Simulation summary

At the r2SCAN0 level, half-Heusler PtYSb shows a calculated Eg of 1.55 eV. Measurements on it find a band gap of 0.16 eV (high-temperature resistivity).

At the r2SCAN0 level, MgIn2S4 (space group Imma) shows a calculated Eg of 3.07 eV.

At the G0W0@r2SCAN level, aragonite CaCO3 (geometry: r2SCAN) shows a calculated Eg of 8.01 eV.

According to r2SCAN+D4, orthorhombic thorium sulfide Th2S3 (space group Pnma) has a calculated Eg of 0.00 eV.